formula, symmetry, case, method, remark, result, expt.
vacancy-ordered double perovskite Cs2SnBr6, Fm-3m, "Se substituting for Br, 4.17% Se", HSE06, -, calculated energy gap between occupied and unoccupied states 1.325 eV; M_tot per cell 1 μB; largest single-site spin moment (m_max) 0.533 μB, -
MgCd2Se3, P63mc, "(10-10) surface, 7.5 Å film", PBE, -, mean NN distance 2.579 Å; film thickness measured between the outermost atomic centers 5.632 Å; smallest interatomic separation 2.491 Å, -
GaAlLu₂B₈, Amm2, "neutral B-site vacancy (V_B) (site 1 of 5), 24-atom supercell, referenced to the pure elements", MACE-MPA-0 (machine-learned potential), -, defect formation energy 1.57 eV, -
MgMn2O4, Fddd, "Sn substituting for Mn, 1 in 8", PBEsol, -, unit-cell parameter a 8.142 Å; unit-cell edge length b 8.264 Å; c 9.178 Å; average of the 4 shortest interatomic distances from the doping site 2.065 Å; change in cell volume per atom 2.830 %, -
β-tin Si, I4₁/amd, -, SCC-DFTB (tight binding), -, average volume per atom 16.6 Å3/atom, Si (Fd-3m): volume 20.02 Å³/atom (diffraction)
tetragonal PbTiO3, P4mm, "Ga substituting for Pb, 25% Ga", PBEsol, doubtful, largest single-site spin moment (m_max) 0.363 μB, -
WTaS₂Se₂, P6̄m2, "neutral W-site vacancy (V_W), supercell of 24 atoms", LDA, -, N(E) within ~0.4 eV of E_F 0.718 states/eV per atom, -
Cd₂MgO₃, Cm, -, SevenNet-l3i5 (machine-learned potential), -, ΔE_f -1.52 eV/atom, -
wurtzite ZnTe, -, -, PBEsol, -, unit-cell parameter a 4.283 Å; c 7.045 Å, "a = 4.31, c = 7.09 Å (hexagonal high-temperature form, high-temperature form, above 430 C)"
Ni₂CoRuSi₈, P2/m, -, PBE, -, N(E) within ~0.4 eV of E_F 0.283 states/eV per atom, -
Ga2Sc3InN6, Cm, -, PET-OMAD-S (machine-learned potential), -, Debye temperature from elastic constants 654.4 K, -
MgCdS2, P3m1, "(11-20) surface, 8.1 Å film", LDA, -, mean NN distance 2.394 Å; film thickness measured between the outermost atomic centers 6.497 Å; smallest interatomic separation 2.350 Å, -
ε-TaN, P6̄2m, "(101̄0)-oriented surface, thickness t = 12.0 Å", PBE, -, N(E) within ~0.2 eV of E_F 0.343 states/eV per atom, -
Hf3TiS8, P2/m, "sheet, 2 layers", r2SCAN+D3(BJ), -, IP 6.53 eV, -
Sn2S3Te, P3m1, "neutral S vacancy (site 2 of 3), 24-atom cell, from the pure elements", PET-OMAD-S (machine-learned potential), doubtful: it includes the strain energy of another functional's geometry, defect formation energy 1.56 eV, -
MoSiC₂, P3m1, "B at the C position (B_C) (site 4 of 6), 1 out of 24", PET-MAD-S 1.6 (machine-learned potential), -, substitutional energy 0.66 eV, -
galena (PbS), -, "neutral S on the Pb site (S_Pb), S-rich limit, 32-atom supercell", LDA, doubtful, defect formation energy 1.51 eV, -
Pt2GeSi, P21/m, "(010) surface, 3.7 Å film", LDA, -, N(E) within ~0.2 eV of E_F 0.644 states/eV per atom, -
BeY3PS4, P-43m, -, PBE, -, unit-cell parameter a 5.872 Å, -
InBiS₃, P2₁/m, -, PBEsol, -, ΔE_f -0.49 eV/atom, -
Nb₄AsP₃, C2, -, PBEsol, -, ΔE_f -1.01 eV/atom, -
hcp Co, P6₃/mmc, -3% biaxial strain in the (0001) plane, PBE+rVV10L, -, N(E) within ~0.4 eV of E_F 1.020 states/eV per atom; spin polarization P close to the Fermi level -55.02 %; largest single-site spin moment (m_max) 1.589 μB, "unstrained Co (P63/mmc): ordered moment 1.72 μB (for Co, 0 K, neutron diffraction)"
FeCoSi, P-3m1, "Ga substituting for Fe (site 2 of 2), under -1.2% of biaxial strain in the (0001) plane (on the ordered crystal's own axes), 16.7% Ga", PBE, -, average of the 14 shortest interatomic distances from the doping site 2.579 Å; change in cell volume per atom 0.294 %, -
MoNb₃CN₂, I4mm, "neutral Nb-site vacancy (V_Nb) (5-fold site), supercell of 35 atoms", LDA, -, N(E) within ~0.4 eV of E_F 0.526 states/eV per atom, -